We ran r2SCAN meta-GGA on tetragonal ZnCu₄NiMg₂ (No. 123) and found that its field gradient Vzz (Ni) is -2.05 ×10²¹ V/m², its field gradient's asymmetry (Ni) is 0.00, its quadrupole coupling size (Ni) is 8.03 MHz, its highest NQR line (Ni) is 4.02 MHz, its field gradient Vzz (Cu) is -2.17 ×10²¹ V/m² and its field gradient's asymmetry (Cu) is 0.09. When tetragonal Sn₄Au₃Ba₂Ge (No. 115) is calculated with r2SCAN meta-GGA, the theoretical band gap with spin-orbit coupling is 0.00 eV. When RbLi2BiCl6 (R-3) is calculated with r²SCAN+rVV10, the energy above hull is 35 meV/atom, the cohesive energy is 3.25 eV/atom, the density is 2.96 g/cm³ and the formation energy with spin-orbit coupling is -1.757 eV/atom. We ran r2SCAN meta-GGA on hexagonal Ru₆HfP₄ (No. 187) and found that its mean interband ε2 from 800 to 2500 nm is 28. When LaNbSn3 (P63/mmc) is calculated with r2SCAN meta-GGA, the theoretical band gap with spin-orbit coupling is 0.00 eV. We ran r2SCAN meta-GGA on tetragonal GaRuMnV (No. 99) and found that its electrons per atom (filled shells, V 3d) is 3.8, its band centre from the Fermi level (filled shells, V 3d) is -2.50 eV, its electrons per atom (filled shells, Mn 3d) is 5.7, its band centre from the Fermi level (filled shells, Mn 3d) is -3.15 eV, its electrons per atom (filled shells, Ru 4d) is 7.4 and its band centre from the Fermi level (filled shells, Ru 4d) is -3.11 eV. When hexagonal Al₂Au₃Pd₃ (No. 189) is calculated with r2SCAN meta-GGA, the permittivity at 633 nm (ε1) is -6.5 and the permittivity at 633 nm (ε2) is 8.9. We ran r²SCAN+rVV10 on triclinic C₁₈H₁₄F₄I₂N₂S₂ (No. 2) and found that its volume is 12.4 Å³ per atom. Experiment gives it a volume of 13.04 Å³/atom (180 K, diffraction).